theta-Al2O3 (space group C2/m), (100) surface, 11.5 Å film | PBEsol | EA 2.66 eV; vs measured: Al2O3 (phase not stated): electron affinity = 1.92 eV
TaReS4 (space group Pm), sheet, 1 layer | r2SCAN+rVV10 | EA 4.46 eV
zinc-blende cadmium(II) sulfide, (110) slab, 10.3 Å film | HSE06 | EA 3.92 eV; vs measured: CdS (P63mc): electron affinity = 4.5 eV
WAlN2 (space group #156), (11-20) slab, 6.0 Å film | PBE | EA 3.49 eV
ScInO3 (space group #161), (11-20) slab, 8.1 Å film | PBEsol | EA 4.53 eV
WMo2S2Se4 (space group #8), free-standing 2D crystal, 1 layer | optB88-vdW | EA 3.96 eV
SiGeC2, free-standing 2D crystal | PBE | EA 2.64 eV
In3Ga5Se8, free-standing 2D crystal | PBE0@PBE | EA 3.43 eV
ZrO2 (space group Pca21), (100) surface, 10.6 Å film | PBE | EA 3.30 eV; vs measured: ZrO2 (phase not stated): electron affinity = 2.5 eV
α-SnSe (space group Pnma), sheet, 2 layers | HSE06@PBE | EA 3.38 eV; vs measured: SnSe (orthorhombic (GeS-type, Pnma)): electron affinity = 4.03 eV ((100) face, photoemission plus optical absorption)
LaSi2NbO8 (space group #119), (100) slab, 6.9 Å film | WC | EA 4.74 eV
Na3Ag2Cl5 (space group Immm), (010) surface, 11.0 Å film | r²SCAN | EA 2.77 eV
Pt4SeS7, free-standing 2D crystal | PBE (remark: doubtful) | EA 4.70 eV
TiO2 (titanium(IV) oxide) (space group #180), (11-20) slab, 12.4 Å film | r²SCAN | EA 3.98 eV; vs measured: TiO2 (rutile, P42/mnm): electron affinity = 3.9 eV (approximate)
rhombohedral lithium metaniobate (space group #161), (11-20) slab, 5.1 Å film | PBE | EA 2.67 eV; vs measured: LiNbO3 (R3c): electron affinity = 1.5 eV
rutile hafnium dioxide, (001) slab, 6.4 Å film | PBEsol | EA 2.25 eV; vs measured: HfO2 (phase not stated): electron affinity = 2.5 eV
LiC (space group #71), (100) slab, 5.4 Å film | optB88-vdW | EA 2.56 eV
AlB3N4, free-standing 2D crystal | PBEsol | EA 1.51 eV
rock-salt RbH (space group Fm-3m), (110) surface, 8.4 Å film | PBEsol | EA 0.87 eV
MgZnI4 (space group #10), free-standing 2D crystal, 1 layer | r2SCAN+rVV10 | EA 4.05 eV
Cd5S2Se2Te (space group #119), (100) slab, 6.5 Å film | PBEsol | EA 4.11 eV
CrCl3 (chromic chloride), free-standing 2D crystal | revPBE | EA 4.75 eV
gamma-cuprous iodide (space group #216), (110) slab, 6.3 Å film | PBEsol | EA 3.99 eV; vs measured: CuI (F-43m): electron affinity = 3 eV
MoCoSi (space group #216), (110) slab, 7.8 Å film | RPBE | EA 4.36 eV